## intermetallic YFe3GaBi [P-6m2]
SevenNet-l3i5 (machine-learned potential) results
remark: not the ground state
cell volume per atom: 19 Å3/atom

## YNbO4 (yttrium niobium oxide) [P-4m2]
GGA-PBEsol results
cell volume per atom: 11 Å3/atom
measured: YNbO4 (C2/c): volume = 12.36 Å³/atom (diffraction)

## Cd2PbSSe2 [I-4m2]
r²SCAN results
cell volume per atom: 31 Å3/atom

## Pb3S2Se [I4/mmm]
GGA-PBE results
cell volume per atom: 28 Å3/atom

## B-type Sc2O3 [C2/m], +1.5% uniaxial strain along [001]
GGA-PBEsol results
cell volume per atom: 11 Å3/atom
measured: unstrained Sc2O3 (Ia-3): volume = 11.96 Å³/atom (diffraction)

## HfTi4N5 (hafnium titanium nitride) [Immm], at 2 GPa
optB88-vdW results
cell volume per atom: 10 Å3/atom

## Zn6SeS2Te3 [P31m]
GGA-PBE results
cell volume per atom: 25 Å3/atom

## GaAlNP [Pmm2]
r2SCAN+D3(BJ) results
cell volume per atom: 15 Å3/atom